DFT results

tetragonal NaCdSi (P4/nmm, no. 129); DFT-LDA; ΔE_f: 0.08 eV per atom
ZrVC2 (R3m); DFT-LDA (remark: doubtful: it includes the strain energy of another functional's geometry); ΔE_f: 0.08 eV per atom
half-Heusler LiCdAs; GGA-PBEsol; ΔE_f: -0.46 eV per atom
α-quartz SiO2; revPBE+D3(BJ); ΔE_f: -2.71 eV per atom [experiment: formation enthalpy -910.9 kJ/mol (298 K, Kubaschewski thermochemical tables)]